Computed values

| Compound | Symmetry | Case | Functional | Result | expt. |
|---|---|---|---|---|---|
| Ti₃MoCu₂ | P4/mmm, #123 | - | DFT-r2SCAN | formation energy per atom -0.1 eV atom⁻¹ | - |
| zinc blende cadmium selenide | F4̄3m, #216 | - | DFT-PBEsol | longitudinal wave velocity of the polycrystalline aggregate 3.599 km/s; transverse elastic wave velocity in the polycrystal 1.650 km/s; elastic Debye temperature θD 181.7 K | CdSe (P63mc): longitudinal speed of sound 3.68 km/s (polycrystal, 295 K, ultrasonic pulse-echo), transverse speed of sound 1.59 km/s, Debye temperature 181 K |
| Ca₂Al₂Ga₂SnGe | Cmmm, #65 | superlattice with a 1 + 1 repeat | HSEsol | calculated band gap Eg 0.0 eV | - |
| magnesium sesquicarbide | C2/m, #12 | - | vdW-DF2 | volume per atom 11 A^3/atom | - |
| Ni6CuAu | P2/m | 1 + 1 superlattice | EAM (force field) | volume per atom 12 A^3/atom | - |
| SrPtSn2Ge | I4mm | - | DFT-r2SCAN | length of lattice vector a 4.718 angstrom; lattice parameter c 10.87 angstrom; ρ 8.138 g/cm³; mean nearest-neighbour (NN) spacing 2.735 angstrom; average bond length from Sn to its 4 closest atoms 2.804 angstrom | - |
| SrMgCoGa₂ | P4/mmm, #123 | - | DFT-PBEsol | C13 7.72 GPa; C33 155.4 GPa; C44 17.92 GPa; maximum phonon frequency at Γ (simulation cell) 397.1 cm⁻¹; Poisson's ratio from the Hill-averaged bulk and shear moduli 0.263; longitudinal wave velocity of the polycrystalline aggregate 4.747 km/s | - |
| ScTiCuAl3 | P3m1 | 1 + 1 superlattice | MACE-MPA-0 (machine-learned potential) | formation energy per atom -0.4 eV atom⁻¹ | - |